DFT results

Ga3BN3P [Cm], on the lattice of Al3BN3P
functional: HSE06 hybrid DFT
calculated bandgap energy: 0.69 eV

Sr2MnReO6 [Fm-3m]
functional: r2SCAN meta-GGA
remark: doubtful
unit-cell parameter a: 7.920 Å
crystal density: 6.851 g/cm³
avg. NN distance rNN: 2.122 Å
minimum first-shell distance around Sr: 2.800 Å
maximum distance from Sr to its first-shell neighbors: 2.800 Å

Pt4Cd3Al [I4/mmm]
functional: r²SCAN+SOC
volume per atom: 16.3 Å³ per atom

Hf3CdC2 [P63/mmc], +0.8% biaxial strain in the (11-20) plane
functional: r2SCAN meta-GGA
volume per atom: 16.0 Å³ per atom

Mo2CrTaN4 [P-3m1], on the lattice of Mo2CrRuN4
functional: MACE-MPA-0 (machine-learned potential)
Hill shear modulus: 200.7 GPa
VRH Young's modulus: 531.0 GPa
elastic stiffness c11: 746.0 GPa
elastic stiffness c12: 359.1 GPa
elastic stiffness c13: 365.2 GPa
elastic stiffness c33: 843.8 GPa

Ge7Si4C3 [R3m]
functional: PET-OMat-S (machine-learned potential)
remark: without LO-TO splitting
ω_max(Γ): 734 cm^-1

La2AgGa [Fm-3m], on the lattice of La2AgSi
functional: HSE06 hybrid DFT
incompressibility: 63 GPa

chalcopyrite CdGeAs2 [I-42d], -3.6% biaxial strain in the (100) plane, other dimensions held
functional: PET-OMat-S (machine-learned potential)
E_strained − E_unstrained: 26.03 meV atom⁻¹
mean in-plane stress σ∥ (positive = tensile): -4.786 GPa

HgCd2SnS4 [Cmmm]
functional: PET-MAD-S 1.6 (machine-learned potential)
remark: without LO-TO splitting
ω_max(Γ): 243 cm^-1

HfO2 [P42/nmc], +4.5% shear strain between [001] and [110]
functional: PET-OMat-S+D3(BJ) (machine-learned potential)
E_strained − E_unstrained: 1.921 meV atom⁻¹
τ: 1.199 GPa

C2N2Se3 [Pnma]
functional: PBEsol+D3(BJ)
calculated minimum vertical band gap: 1.862 eV

orthorhombic CaZrO3 [Pnma], -0.8% uniaxial strain along [010]
functional: HSE06 hybrid DFT
strong-absorption onset (α = 10 μm⁻¹): 5.936 eV
reflectance at 589 nm: 11.29 %
optical constant n at 589 nm: 2.012
optical extinction coefficient at a wavelength of 589 nm: 0.000
optical constant n at 193 nm: 2.803
optical extinction coefficient at a wavelength of 193 nm: 0.449
observed: unstrained CaZrO3 (orthorhombic perovskite, Pnma): refractive index 2.05 (at 589 nm, least principal value)

W2B [I4/mcm]
functional: r2SCAN meta-GGA
unit-cell parameter a: 5.559 Å
cell parameter along the c axis: 4.761 Å
crystal density: 17.09 g/cm³
avg. NN distance rNN: 2.382 Å
minimum first-shell distance around B: 2.381 Å
maximum distance from B to its first-shell neighbors: 2.382 Å
observed: a = 5.56 Å (tI12), density 17.09 g/cm³

NbNi [Pmma]
functional: SCAN
remark: doubtful: it includes the strain energy of another functional's geometry
E_f: -0.16 eV per atom
observed: NbNi (phase not stated): formation enthalpy -45.2 kJ/mol, or -0.234 eV/atom

hemusite (Cu6SnMoS8), +3.6% shear strain between [110] and [001]
functional: HSE06 hybrid DFT
calculated bandgap energy: 1.72 eV

YAgSSe [P21], at 4 GPa
functional: DFT (PBEsol)
average electron effective mass: 0.47 mₑ

TaAg [Pm-3m], on the lattice of TaRu
functional: AM05
N(E) within ~0.2 eV of EF: 0.650 states/eV per atom
Fermi velocity averaged over the Fermi surface: 3.453 10⁵ m/s

InHfTi2N4 [P2/m]
functional: PET-OMat-S (machine-learned potential)
incompressibility: 217 GPa

Ni5Ge [C2/m]
functional: BEEF-vdW
net spin moment: 0.13 μB/atom

Ag4CuCl5 [R3m], +1.6% biaxial strain in the (0001) plane
functional: AM05
calculated bandgap energy: 0.65 eV

HfS3 [P21/m], +1% uniaxial strain along [010], other dimensions held
functional: rev-vdW-DF2
calculated bandgap energy: 1.17 eV
observed: unstrained HfS3 (monoclinic P2_1/m, P21/m): band gap 2.45 eV (single crystal, UV-VIS absorption)

MoPt7 [I4/mmm]
functional: GFN1-xTB (tight binding)
volume per atom: 17.7 Å³ per atom

Mn2CoPd3 [Cmmm], on the lattice of Mn2CoNi3
functional: PBEsol+DMFT
largest screened d-shell local moment in the paramagnetic phase: 3.122 μB
maximum instantaneous local moment of a d shell: 3.380 μB

Sr2Ta2O7 [Cmc21]
functional: TASK
average electron effective mass: 0.80 mₑ